r2SCAN run on CuAu-I GaAlAs2, -1.2% biaxial strain in the (110) plane finished: calculated minimum direct band gap = 1.532 eV
r2SCAN run on aluminum nitride (AlN), +1% biaxial strain in the (0001) plane finished: calculated minimum direct band gap = 4.721 eV [measured: unstrained AlN (2H, P63mc): band gap 6.2 eV (direct)]
HSE06 run on BaAlGeH (No. 156), at 2 GPa finished: calculated minimum direct band gap = 1.802 eV
PBE run on anatase TiO2, at 4.5 GPa finished: calculated minimum direct band gap = 2.457 eV [measured: TiO2 (anatase, I41/amd) at ambient pressure: smallest direct gap 3.5 eV]
LDA run on LuBi2O4I (No. 123) finished: calculated minimum direct band gap = 1.865 eV
HSE06@PBE run on lithium zirconium nitride (Li2ZrN2) (No. 164), +2% uniaxial strain along [11-20], other dimensions held finished: calculated minimum direct band gap = 3.741 eV
PBEsol+D3 run on zinc-blende ZnSe (F-43m), at 0.5 GPa finished: calculated minimum direct band gap = 1.232 eV [measured: ZnSe (F-43m) at ambient pressure: band gap 2.8 eV (bulk)]
GW (G0W0 from PBE) run on yttrium scandium indium nitride (YScIn2N4) (No. 99) finished: calculated minimum direct band gap = 1.350 eV
PBEsol run on La2O2Se (No. 164) finished: calculated minimum direct band gap = 2.488 eV
GW (G0W0 from PBE) run on 2H-SiC (P63mc), -2.25% biaxial strain in the (10-10) plane finished: calculated minimum direct band gap = 4.894 eV [measured: unstrained SiC (3C, F-43m): smallest direct gap 6.0 eV (298 K)]
PBEsol run on wurtzite CdS (P63mc), at 2 GPa finished: calculated minimum direct band gap = 1.114 eV [measured: CdS (P63mc) at ambient pressure: band gap 2.4 eV (bulk)]
RPBE run on cubic perovskite CsCaF3 (Pm-3m) finished: calculated minimum direct band gap = 7.033 eV
HSE06@PBE run on rubidium nitride (RbN3) (No. 166) finished: calculated minimum direct band gap = 5.410 eV
r2SCAN run on double perovskite Cs2NaBiCl6 finished: calculated minimum direct band gap = 4.369 eV
GLLB-SC run on rock-salt SrO (Fm-3m) finished: calculated minimum direct band gap = 6.963 eV [measured: smallest direct gap 5.79 eV (NaCl structure, 2 K, at X)]
GW (G0W0 from PBE) run on BN (P-6m2), -4.5% biaxial strain in the (0001) plane finished: calculated minimum direct band gap = 6.614 eV [measured: BN (hexagonal (h-BN), P63/mmc): smallest direct gap 6.4 eV (film, 300 K, photocurrent spectroscopy)]